First-principles data

Crystal	Space group	Case	Functional	Remark	Result	observed
K2ThSnS4	#10	-	rev-vdW-DF2	-	mean atomic volume 27.7 Å^3/atom	-
Fe6Ni3SiGe2	Imm2	-	MS1	doubtful: it includes the strain energy of another functional's geometry	formation enthalpy -0.29 eV per atom	-
Ga3AlN3As	#6	-	HISS+SOC	-	mean atomic volume 13.3 Å^3/atom	-
HfSiC2	#26	-	DFT-r2SCAN	doubtful	formation enthalpy -0.31 eV per atom	-
V3S2	I4/mmm	-	DFT (LDA)	-	density of states within about 0.2 eV of the Fermi energy 0.663 states/eV per atom	-
WO2Cl2	#26	-3% equibiaxial strain in (100), other strain components zero	r²SCAN+rVV10	-	average distance from each atom to its closest neighbor 1.979 Å; shortest center-to-vertex distance in the W coordination polyhedron 1.752 Å; first-shell W bond distance (max.) 1.784 Å	-
Ba2La2AgAuSe2Te4	#38	-	DFT-HSE06	-	theoretical E_g^dir 1.876 eV	-
Br3F	Cmc21	-	DFT (LDA)	-	theoretical E_g^dir 1.314 eV	-
ordered MgS0.2Se0.8	#139	-1.5% (001) biaxial strain	mBJ	-	theoretical band gap E_g 2.91 eV	-
Pb4SnSSe4	#160	-	DFT (LDA)	doubtful: the gap is so narrow that the bands may be crossed or inverted	theoretical band gap E_g 0.02 eV	-
LaFe2Si2	#139	-	BLYP	-	mean atomic volume 17.3 Å^3/atom	-
In4AlP2Sb3	R3m	-	r²SCAN+rVV10	-	formation enthalpy -0.24 eV per atom	-
KLi2Sb	Fm-3m	-	PET-OMat-S (machine-learned potential)	-	formation enthalpy -0.49 eV per atom	-
ZrSi2O6	#162	-	PET-OMAD-S (machine-learned potential)	-	bulk elastic modulus 248 GPa	-
CsNaLiP	#160	keeping the CsNaLiAs lattice	DFT-r2SCAN	-	theoretical band gap E_g 0.47 eV	-
TiMoGe2Si2	Amm2	-1% uniaxial strain along [001]	SOGGA	-	theoretical band gap E_g 0.00 eV	-
CuSiAsSe	#160	keeping the CuSiAsS lattice	DFT-PBEsol	without LO-TO splitting	ω_max(Γ) 476 cm⁻¹	-
Na2LaBiSe4	#10	-	DFT-PBEsol	-	transverse wave speed c_T in a polycrystalline solid 1.967 km s⁻¹; elastic Debye temperature θ_D 216.8 K	-
Ba2IrNi	#160	-	r²SCAN+rVV10	-	magnetization M 0.17 μ_B/atom	-
Ti10CdIn	#12	-	DFT-PBEsol	-	density of states within about 0.4 eV of the Fermi energy 1.324 states/eV per atom; polycrystalline shear modulus in the Voigt-Reuss-Hill approximation 43.82 GPa; polycrystalline Young's modulus (Hill) 116.7 GPa; highest Gamma-point phonon wavenumber of the calculated cell 256.4 cm⁻¹; enthalpy of mixing ΔH_mix from the Cmmm end members Ti5In and Ti5Cd -2.339 meV/atom; Poisson's ratio (Voigt–Reuss–Hill average) 0.331	-
Ba2AuCuAl6	R-3m	-	HISS	-	theoretical band gap E_g 0.00 eV	-
wurtzite AlN	#186	-0.8% (11-20) biaxial strain	PET-OMAD-S (machine-learned potential)	-	mean atomic volume 10.4 Å^3/atom	unstrained AlN (P63mc): volume 10.43 Å³/atom (diffraction)
LuNiF6	#148	-	DFT-r2SCAN	doubtful: the cell isn't fully relaxed	magnetization M 0.38 μ_B/atom	-
wurtzite AlSb	-	-	DFT (LDA)	-	theoretical E_g^dir 0.982 eV	AlSb (zincblende, F-43m): smallest direct gap 2.39 eV (0 K)